Calculated properties

According to r²SCAN, Na3Sb (space group Pmm2) has a volume of 28.3 Å³/atom. As measured, Na3Sb (P63/mmc) has a volume of 29.48 Å³/atom (diffraction). According to rVV10, CdO₂Sn (space group P4/nmm) has a volume of 17.0 Å³/atom. According to r2SCAN+D3(BJ)+SOC, cubic double perovskite AgCs₂I₆In has a volume of 41.4 Å³/atom. According to LAK, cubic perovskite lanthanum iron oxide (remark: doubtful) has a volume of 12.4 Å³/atom. In experiments on LaFeO3 (Pnma), the volume is 12.14 Å³/atom (275 K, diffraction). According to PET-OMAD-S (machine-learned potential), CNSiZr (space group P4/mmm) has a volume of 11.0 Å³/atom. According to PET-OMat-S (machine-learned potential), ClFeO₃Sr₂ (space group P4/nmm) (-3% [110] uniaxial strain) has a volume of 16.3 Å³/atom. As measured, unstrained ClFeO3Sr2 (P4/nmm) has a volume of 15.72 Å³/atom (diffraction). According to DFT-LDA, tantalum nickel sulfide (space group Cmcm) ((010) biaxial strain, ε = +1%) has a volume of 18.2 Å³/atom. According to GGA-PBEsol, NaCl-type scandium monosulphide has a volume of 17.0 Å³/atom. When it is measured, the volume is 17.23 Å³/atom (diffraction).